{"compound": "Cs₂TlVO₄", "space_group": "P2₁/m, #11", "method": "PBE+U", "net spin moment [Bohr magnetons per atom]": 0.00}
{"compound": "dihafnium nitride", "space_group": "P4₂/mnm, #136", "system": "biaxial ε∥ = -2.4%, (110) plane", "method": "DFT-PBE", "density of states N(E) averaged over approximately EF ± 0.2 eV [states/eV per atom]": 0.403}
{"compound": "HgMnHfF7", "space_group": "Cmcm", "method": "PBE+U", "net spin moment [Bohr magnetons per atom]": 0.48}
{"compound": "K4SnS4", "space_group": "P-43m", "system": "-1.5% biaxial strain in the (001) plane", "method": "RPBE", "average electron effective mass [m₀]": 0.46}
{"compound": "Cu2Cd", "space_group": "P63/mmc", "method": "PET-MAD-S 1.6 (machine-learned potential)", "volume [Å³ per atom]": 14.3}
{"compound": "WPtS4", "space_group": "P2/m", "system": "at 0.5 GPa", "method": "r²SCAN+rVV10", "volume [Å³ per atom]": 18.9}
{"compound": "ZrAg", "space_group": "P4/nmm, #129", "system": "lattice parameters set to TiAg values", "method": "DFT (LDA)", "remark": "doubtful", "density of states N(E) averaged over approximately EF ± 0.2 eV [states/eV per atom]": 0.595, "Fermi-surface average of vF [10⁵ m/s]": 4.005}
{"compound": "IrNiSi₂", "space_group": "Pmn2₁, #31", "method": "WC", "density of states N(E) averaged over approximately EF ± 0.2 eV [states/eV per atom]": 0.176}
{"compound": "IrAl₃", "space_group": "P6₃/mmc, #194", "method": "PET-OMAD-S (machine-learned potential)", "volume [Å³ per atom]": 15.3}
{"compound": "NbHfGa₆", "space_group": "C2/m, #12", "method": "PET-MAD-S 1.6 (machine-learned potential)", "volume [Å³ per atom]": 16.2}
{"compound": "Ge₆SSe₂Te₃", "space_group": "C2, #5", "method": "PW91", "remark": "doubtful: the gap is so narrow that the bands may be inverted", "harmonic mean of the directional hole effective masses [m₀]": 0.119}
{"compound": "HfSnS2Se2", "system": "sheet, +1.5% uniaxial strain along a shortest lattice vector", "method": "DFT-PBEsol", "remark": "doubtful", "work function φ [eV]": 5.91}
{"compound": "trigonal tellurium", "space_group": "P3₂21, #154", "system": "+1.6% [11-20] uniaxial strain, lateral dimensions fixed", "method": "PET-OMAD-S+D3(BJ) (machine-learned potential)", "remark": "doubtful: it relaxed to a cell whose proportions differ from the given one's by over 8%", "lowest optical-branch frequency at the BZ center (negative for an imaginary mode) [cm-1]": 44.81}
{"compound": "ordered Si₀.₅Ge₁.₅N₂O", "space_group": "P1, #1", "system": "+1.6% [010] uniaxial strain, lateral dimensions fixed", "method": "DFT-PBE", "mean nearest-neighbour distance [Å]": 1.750, "smallest first-neighbour distance of silicon [Å]": 1.645, "maximum distance from Si to its first-shell neighbors [Å]": 1.755}
{"compound": "Pb2SnGeF8", "space_group": "P4mm", "system": "on the lattice of Ca2SnGeF8", "method": "HSE06@PBE", "calculated bandgap energy [eV]": 4.21}
{"compound": "stannic oxide", "space_group": "P3₁21, #152", "method": "HSE06@PBE", "calculated minimum vertical band gap [eV]": 3.265, "experiment": "SnO2 (tetragonal, P42/mnm): band gap 3.6 eV"}
{"compound": "Bi2O3", "space_group": "Fd-3m", "method": "DFT (LDA)", "remark": "without LO-TO splitting", "highest Γ-point phonon frequency [cm-1]": 585}
{"compound": "CaMg₄Sc", "space_group": "P-6m2, #187", "method": "DFT-PBEsol", "remark": "doubtful: it includes the strain energy of another functional's geometry", "formation energy from the elements [eV per atom]": -0.02}
{"compound": "ordered Hf₀.₂₅Ti₀.₇₅O₂", "space_group": "Immm, #71", "method": "PET-OMAD-S (machine-learned potential)", "volume [Å³ per atom]": 10.8}
{"compound": "potassium hexafluoroantimonate(V)", "space_group": "P4₂/mcm, #132", "system": "at 2.5 GPa", "method": "DFT-PBEsol", "relative volume variation [%]": -8.891}
{"compound": "BiSb3Se2Te4", "system": "sheet", "method": "DFT-PBE", "CBM depth below vacuum [eV]": 4.46}
{"compound": "SnGaSbSe₄", "system": "two-dimensional crystal", "method": "DFT-PBE", "mean nearest-neighbour distance [Å]": 2.792, "out-of-plane distance between the outermost atoms [Å]": 10.06, "a-axis lattice constant [Å]": 4.002, "mean distance between the gallium site and the 6 closest atoms [Å]": 2.741}
{"compound": "cubic ZrO2", "space_group": "Fm-3m", "method": "PBE0", "calculated bandgap energy [eV]": 5.80, "experiment": "band gap 5.8 eV (cubic fluorite, indirect)"}
{"compound": "MgCuW2O8", "space_group": "P2", "method": "CHGNet 0.3.0 (machine-learned potential)", "remark": "without LO-TO splitting", "highest Γ-point phonon frequency [cm-1]": 771}
{"compound": "LaSO", "space_group": "Cmce, #64", "system": "ε_[100] = -1.5%, uniaxial", "method": "DFT-r2SCAN", "average electron effective mass [m₀]": 0.67}
{"compound": "CsCl-type VRu", "system": "biaxial ε∥ = -2%, (001) plane", "method": "WC", "density of states N(E) averaged over approximately EF ± 0.2 eV [states/eV per atom]": 1.540, "Fermi-surface average of vF [10⁵ m/s]": 3.163}
{"compound": "ordered Ga₀.₇₅Al₀.₂₅P₀.₂₅As₀.₇₅", "space_group": "Amm2, #38", "system": "ε_[010] = -1.6%, uniaxial", "method": "DFT (LDA)", "calculated minimum vertical band gap [eV]": 0.814}
{"compound": "titania", "space_group": "P4₂/nmc, #137", "method": "DFT (LDA)", "formation energy from the elements [eV per atom]": -3.30, "experiment": "TiO2 (phase not stated): formation enthalpy -944.7 kJ/mol (298 K)"}
{"compound": "PbHF", "space_group": "F-43m, #216", "method": "DFT-PBEsol", "formation energy from the elements [eV per atom]": -0.92}
{"compound": "Hf₂SnO₆", "space_group": "P-3m1, #164", "method": "DFT-PBEsol", "volume [Å³ per atom]": 10.7}
{"compound": "1T-NiTe2", "space_group": "P-3m1", "system": "-2% uniaxial strain along [0001]", "method": "PBE+D3(BJ)", "volume [Å³ per atom]": 21.5, "experiment": "unstrained NiTe2 (P-3m1): volume 22.94 Å³/atom (diffraction)"}
{"compound": "thortveitite-type scandium pyrosilicate", "system": "under biaxial strain of -3% in the (001) plane, other dimensions fixed", "method": "DFT-PBEsol", "calculated minimum vertical band gap [eV]": 4.835}